Compound, Space group, System, Method, Remark, Result, experiment
Li₂BiPO₆, "R3, rhombohedral", -, GGA-PBEsol, -, mean atomic volume 10.2 Å^3/atom, -
hexagonal Gd2O3, P-3m1, -3% uniaxial strain along [1-100], rigid-ion Morse (force field), -, "elastic strain energy -3.626 meV/atom; σ (uniaxial, tension positive) 1.565 GPa", -
MgHfO3, C2/m, -, MACE-MPA-0 (machine-learned potential), without LO-TO splitting, maximum zone-center phonon frequency (no LO-TO splitting) 706 cm^-1, -
MnZnO₂, "P3m1, trigonal", "(0001) biaxial strain, ε = +3%", GGA-PBEsol, -, cell parameter a 3.388 Å; lattice constant c 5.127 Å; crystallographic density Dx 4.962 g/cm3; mean nearest-neighbor separation 2.014 Å; shortest center-to-vertex distance in the Mn coordination polyhedron 2.037 Å; maximum first-shell Mn–neighbour separation r_max 2.046 Å, -
Li₂BiNbO₆, "R3, rhombohedral", -, revTPSS, -, electron band mass 0.69 m_e, -
ordered W₀.₅Mo₀.₅O₃, "P4cc, tetragonal", "(110) biaxial strain, ε = -1%", PET-OMat-S (machine-learned potential), -, elastic strain energy 2.156 meV/atom; mean in-plane stress σ∥ (positive = tensile) -2.635 GPa, -
Pb2SSe, R-3m, -1.5% uniaxial strain along [1-100], HSE, -, theoretical band-gap energy 0.78 eV, "unstrained PbS0.5Se0.5 (alloy, Fm-3m): band gap 0.33 eV (300 K)"
V6PtPd, Pm-3, +0.75% biaxial strain in the (001) plane, MACE-MPA-0 (machine-learned potential), -, mean atomic volume 14.0 Å^3/atom, -
Bi₂SbGaTe₆, "Cm, monoclinic", "(100) biaxial strain, ε = +1.5%", rev-vdW-DF2, -, elastic strain energy 2.339 meV/atom; mean in-plane stress σ∥ (positive = tensile) 0.775 GPa, -
InAg₄Cd₂Sn, "R3̄m, rhombohedral", -, DFT-LDA, -, ΔEf 0.00 eV per atom, -
WTiO₄, "C2/m, monoclinic", -, GGA-PBE, -, cell parameter a 9.935 Å; b-axis length 3.821 Å; lattice constant c 7.956 Å; crystallographic density Dx 6.904 g/cm3; mean nearest-neighbor separation 1.964 Å; conventional-cell β 109.6 degrees, -
AlBNAs, P-6m2, at 4.5 GPa, PBE+D3, -, mean atomic volume 13.9 Å^3/atom, -
Zn5S3Te2, R3m, -, Stillinger-Weber (force field), -, mean atomic volume 23.3 Å^3/atom, -
PbReS2Se2, P3m1, -, r²SCAN, -, electronic density of states near the Fermi level (within about 0.2 eV) 0.756 states/eV per atom, -
ThRu₃Si₂, "P6/mmm, hexagonal", -, PET-OMat-S (machine-learned potential), -, ΔEf -0.73 eV per atom, -
TaNbV3Mn, R3m, -1% biaxial strain in the (0001) plane, GGA-PBE, -, mean atomic volume 14.5 Å^3/atom, -